## C8H14CuO12 (space group P21)
HSE06 hybrid DFT results
theoretical energy gap: 4.60 eV

## Sr2IrGa6 (space group P-3m1)
r2SCAN meta-GGA results
theoretical energy gap: 0.00 eV

## AlOSTl (space group Pca21)
r2SCAN+rVV10 results
theoretical energy gap: 1.70 eV

## Br4Cl2Cu2Tl3 (space group I4/mmm)
HSE06 hybrid DFT results
theoretical energy gap: 0.00 eV

## Cl4PbZn (space group I41/amd)
HSE06 hybrid DFT results
theoretical energy gap: 5.02 eV

## SrCaBiCmO6 (space group P-1)
HSE06 hybrid DFT results
theoretical energy gap: 2.58 eV

## S2Zr (space group I4/m)
HSE06 hybrid DFT results
theoretical energy gap: 1.97 eV
experimental value: S2Zr (P-3m1): band gap 1.82 eV

## Ag2Br4Cl (space group C2/m)
HSE06 hybrid DFT results
theoretical energy gap: 0.37 eV

## AtCl6Cs (space group R-3m)
HSE06 hybrid DFT results
theoretical energy gap: 3.46 eV

## BNi3O5 (space group P2/m)
HSE06 hybrid DFT results
theoretical energy gap: 0.00 eV

## GeO7Ti3 (space group P21/m)
HSE06 hybrid DFT results
theoretical energy gap: 2.95 eV

## MnH2I5 (space group P1)
HSE06 hybrid DFT results
theoretical energy gap: 0.71 eV

## C13H20O7 (space group P21)
HSE06 hybrid DFT results
theoretical energy gap: 6.21 eV

## Ag2Cu4F9 (space group C2/c)
HSE06 hybrid DFT results
theoretical energy gap: 0.00 eV

## Na5O5Pa (space group C2/m)
HSE06 hybrid DFT results
theoretical energy gap: 4.02 eV

## Au2F8Pt (space group P-1)
r2SCAN+rVV10 results
theoretical energy gap: 0.22 eV

## FeMgO4V (space group P41)
r2SCAN+U results
theoretical energy gap: 0.91 eV

## ordered Na1.5Li0.5TiO3 (space group C2/m)
HSE06 hybrid DFT results
theoretical energy gap: 4.84 eV

## I4InMnTl (space group P21/m)
HSE06 hybrid DFT results
theoretical energy gap: 3.10 eV

## perite BiClO2Pb
GW (G0W0 from r2SCAN) results
theoretical energy gap: 3.49 eV
experimental value: optical gap 2.45 eV (at an unstated temperature, by diffuse reflectance, on a powder)

## AgAu2Br3Cs6 (space group C2/m)
r2SCAN+rVV10 results
theoretical energy gap: 1.98 eV

## CrTi3Se8 (space group R-3m)
HSE06 hybrid DFT results
theoretical energy gap: 0.00 eV

## beta-Hg2MoO4 (space group P21/c)
HSE06 hybrid DFT results
theoretical energy gap: 2.73 eV

## FeMnO6Si2 (space group C2/c)
HSE06 hybrid DFT results
theoretical energy gap: 3.75 eV